First-principles data

r2SCAN+U+rVV10 gives dehydrated dioptase (CuSiO3) a volume of 15 Å³ per atom. As measured, it has a volume of 15.50 Å³/atom (diffraction). HISS gives Al2CTe [I-42d, #122] a calculated band gap by HISS of 1.72 eV and a calculated excess of the least direct gap over the band gap by HISS of 0.00 eV. r2SCAN+U gives FeSnF6 [P-1, #2] a bulk modulus of 23 GPa. HSE06 hybrid DFT gives Mg2InTaO6 [R3, #146] a calculated least direct gap of 5.67 eV and a calculated band gap with spin-orbit coupling of 5.51 eV.